Computed values

1. cubic ScB12: rSCAN volume per atom 7.8 Å^3/atom; vs experiment: volume = 7.80 Å³/atom (diffraction)
2. hexagonal Laves phase ScRu2: PET-OMat-S (machine-learned potential) volume per atom 16.4 Å^3/atom
3. Ag5CuSn6 (P-3m1, #164): DFT-LDA volume per atom 21.0 Å^3/atom
4. Tb3Al (Pm-3m), +1% uniaxial strain along [111]: GGA-PBE volume per atom 26.8 Å^3/atom
5. TiMoSeTe3 (P3m1), -1.5% uniaxial strain along [11-20]: rev-vdW-DF2 volume per atom 24.9 Å^3/atom
6. CdHg2Te3 (Imm2, #44), +2.4% (001) biaxial strain: Stillinger-Weber (force field) volume per atom 34.4 Å^3/atom
7. CaWO4 (I41/amd): r²SCAN volume per atom 15.0 Å^3/atom; vs experiment: CaWO4 (I41/a): volume = 13.02 Å³/atom (298 K, diffraction)
8. V4Ni4Si5P2 (I4/mmm, #139): GGA-PBE volume per atom 12.2 Å^3/atom
9. FeBr3 (R-3, #148): rev-vdW-DF2 (remark: not the ground state) volume per atom 27.0 Å^3/atom
10. Sr2HfTiO6 (Pmm2), +1.2% biaxial strain in the (001) plane: SevenNet-0 (machine-learned potential) volume per atom 13.6 Å^3/atom
11. NiWO4 (P2/c, #13), FM: GGA-PBE volume per atom 10.9 Å^3/atom; vs experiment: NiWO4 (P2/c): volume = 10.65 Å³/atom (diffraction)
12. Ru2CoNiSi8 (Cm): PET-OMat-S (machine-learned potential) volume per atom 13.9 Å^3/atom
13. HfWO5 (Pmn21), at 16 GPa: r²SCAN volume per atom 13.2 Å^3/atom
14. CdZnTe2 (P-4m2), -2.4% biaxial strain in the (110) plane: r²SCAN volume per atom 31.2 Å^3/atom
15. Zn2SnGeO6 (R3, #146): PET-OMAD-S (machine-learned potential) volume per atom 10.6 Å^3/atom
16. Mo2S2SeTe (P3m1, #156), -1.5% (0001) biaxial strain: PBE+D3(BJ) volume per atom 18.9 Å^3/atom
17. In3GaSb4 (P-43m): GGA-PBE volume per atom 35.1 Å^3/atom
18. In2TeS (Ima2, #46), 1 GPa: GGA-PBEsol volume per atom 26.8 Å^3/atom
19. SnMgGe2N4 (Cm, #8), +1.2% (001) biaxial strain: PET-MAD-S 1.6+D3(BJ) (machine-learned potential) volume per atom 13.4 Å^3/atom
20. CuGaS2 (P3m1, #156), -1% (0001) biaxial strain: GGA-PBEsol volume per atom 18.2 Å^3/atom; vs experiment: unstrained CuGaS2 (I-42d): volume = 18.72 Å³/atom (diffraction)
21. hexagonal InN, -1.5% (10-10) biaxial strain: GGA-PBEsol volume per atom 15.3 Å^3/atom; vs experiment: unstrained InN (P63mc): volume = 15.39 Å³/atom (diffraction)
22. SiGe (P21/m, #11): GFN1-xTB (tight binding) volume per atom 23.1 Å^3/atom
23. InHF2 (P4/mmm, #123): PET-MAD-S 1.6 (machine-learned potential) volume per atom 16.2 Å^3/atom
24. RuH3 (R-3c, #167), 12 GPa: MACE-MPA-0 (machine-learned potential) volume per atom 5.4 Å^3/atom